DFT results

Compound & Space group & Case & Functional & Result & lab value \\
\hline
rhombohedral Ba$_2$LaO$_6$Ru & R-3 & under uniaxial strain of +0.8% in the [1-100] direction & vdW-DF2 & largest on-site spin moment 1.907 μ_B & unstrained Ba2LaO6Ru (P-1): ordered moment 1.96 μB (powder, for Ru, neutron diffraction) \\
PbMn2F6 & P-31m & spins alternating (11-20) planes & HSE & largest on-site spin moment 4.641 μ_B & - \\
cesium erbium cadmium telluride (CsErCdTe$_3$) & Cmcm & +1.5% uniaxial deformation along [001], cell otherwise fixed & r²SCAN & largest on-site spin moment 2.840 μ_B & - \\
RbFeCl3 & Pm-3m & -1.5% uniaxial strain along [001] & PBEsol+SOC & largest on-site spin moment 3.293 μ_B; maximum absolute local orbital moment 0.242 μ_B & unstrained RbFeCl3 (P63/mmc): ordered moment 2 μB (for Fe, 1.6 K, neutron powder diffraction) \\
Cr2Se2ClI & Pmm2 & +3% biaxial strain in the (001) plane & rev-vdW-DF2 & largest on-site spin moment 3.036 μ_B; strain energy per atom 14.51 meV atom⁻¹; ⟨σ$_∥$⟩ (tension positive) 3.157 GPa & - \\
NpCuSbO & P4/nmm & - & HSE & largest on-site spin moment 3.385 μ_B & - \\
alpha-O & C2/m & initialized in the C2/m phase & HSE06+D3(BJ) & largest on-site spin moment 0.830 μ_B & - \\
IrSeSO$_8$ & Cm & - & rev-vdW-DF2 & largest on-site spin moment 0.572 μ_B & - \\